Within PBEsol, ordered SrMg$_{0.5}$Zn$_{0.5}$ (P4mm) (remark: without LO-TO splitting) is found to have a highest-frequency Γ mode without LO–TO splitting of 195 cm⁻¹.
intermetallic ZrNb$_2$Al (P4/mmm) was studied in PBEsol (remark: without LO-TO splitting), where its highest-frequency Γ mode without LO–TO splitting equals 306 cm⁻¹.
Within PBEsol, hafnium zirconium titanium oxide (Hf$_2$ZrTiO$_8$) (Imm2) (remark: without LO-TO splitting) is found to have a highest-frequency Γ mode without LO–TO splitting of 797 cm⁻¹.
Within PBEsol, lanthanum aluminum bromide (LaAlBr$_6$) (Fm$\bar{3}$m) (remark: without LO-TO splitting) is found to have a highest-frequency Γ mode without LO–TO splitting of 265 cm⁻¹.
CaClI (C2/m) was studied in PBEsol+D3 (remark: without LO-TO splitting), where its highest-frequency Γ mode without LO–TO splitting equals 248 cm⁻¹.
SiSSe (I212121) was studied in PBEsol (remark: without LO-TO splitting), where its highest-frequency Γ mode without LO–TO splitting equals 526 cm⁻¹.
CaS2 (Immm) was studied in LC-ωPBE (remark: without LO-TO splitting), where its highest-frequency Γ mode without LO–TO splitting equals 552 cm⁻¹.
aluminum antimonide (AlSb) (P6$_3$/mmc) was studied in r2SCAN (remark: without LO-TO splitting), where its highest-frequency Γ mode without LO–TO splitting equals 297 cm⁻¹. When AlSb (F-43m) is measured, the highest zone-centre phonon is 319 cm⁻¹ (infrared reststrahlen reflectivity).
Al$_3$P$_2$As (I$\bar{4}$m2) was studied in PBEsol (remark: without LO-TO splitting), where its highest-frequency Γ mode without LO–TO splitting equals 437 cm⁻¹.
hexagonal WC (P-6m2) (+3% biaxial strain in the (11-20) plane, other dimensions held) was studied in PBEsol (remark: without LO-TO splitting), where its highest-frequency Γ mode without LO–TO splitting equals 569 cm⁻¹.
intermetallic La$_5$YAu$_4$Zn$_2$ (I4mm) was studied in MACE-MPA-0 (machine-learned potential) (remark: without LO-TO splitting), where its highest-frequency Γ mode without LO–TO splitting equals 119 cm⁻¹.
Ba2SnF6 (Immm) was studied in r2SCAN (remark: without LO-TO splitting), where its highest-frequency Γ mode without LO–TO splitting equals 310 cm⁻¹.
Within EAM (force field), intermetallic PtAg$_3$ (Pm$\bar{3}$m) (remark: without LO-TO splitting) is found to have a highest-frequency Γ mode without LO–TO splitting of 193 cm⁻¹.
Within PBEsol, Pt3Pd3Ge2Si (Amm2) (remark: without LO-TO splitting) is found to have a highest-frequency Γ mode without LO–TO splitting of 351 cm⁻¹.
intermetallic Ti$_4$IrAu (P4/mmm) was studied in PBEsol (remark: without LO-TO splitting), where its highest-frequency Γ mode without LO–TO splitting equals 338 cm⁻¹.
Within PBEsol+U, ZnSiN2 (I-42d) (remark: without LO-TO splitting) is found to have a highest-frequency Γ mode without LO–TO splitting of 879 cm⁻¹.